Computed values

Q: What does HSE06 give for NaNbSeS (P3m1, trigonal)?
A: The calculated least direct gap is 1.63 eV.

Task: estimate the HSE06 result for Ac2MgO4 (I4/mmm, tetragonal).
Answer: calculated least direct gap 4.07 eV, density 8.85 g/cm³ and energy above competing phases 25 meV/atom

Q: What does HSE06 give for SbAs3S6 (P-1, triclinic)?
A: The calculated least direct gap is 2.81 eV.

Task: estimate the HSE06 result for LiZnAs (lithium zinc arsenide) (P63mc, hexagonal).
Answer: calculated least direct gap 1.37 eV
Experiment gives LiZnAs (F-43m) a band gap of 1.51 eV (300 K, optical absorption edge).

Task: estimate the HSE06 result for CdBrCl (R3m).
Answer: calculated least direct gap 4.24 eV

Q: What does PBEsol give for Hg2B5O9Cl·H2O (P1, triclinic)?
A: The calculated least direct gap is 2.30 eV.

Q: What does HSE06 give for gasparite-(La) (lanthanum arsenate)?
A: The calculated least direct gap is 6.47 eV.

Q: What does r²SCAN give for Li2YInO4 (Imm2)?
A: The calculated least direct gap is 3.70 eV.

Q: What does r²SCAN give for Mg3TeO6 (magnesium orthotellurate) (R-3, rhombohedral)?
A: The calculated least direct gap is 4.25 eV.

Task: estimate the HSE06 result for HgNbO3 (I4122, tetragonal).
Answer: calculated least direct gap 3.95 eV

Q: What does r2SCAN+rVV10 give for CsSnVO4 (P-3m1, trigonal)?
A: The calculated least direct gap is 3.19 eV.

Q: What does HSE06 give for BaPtS2 (Cmcm, orthorhombic)?
A: The calculated least direct gap is 0.90 eV and the calculated band gap with spin-orbit coupling is 0.92 eV.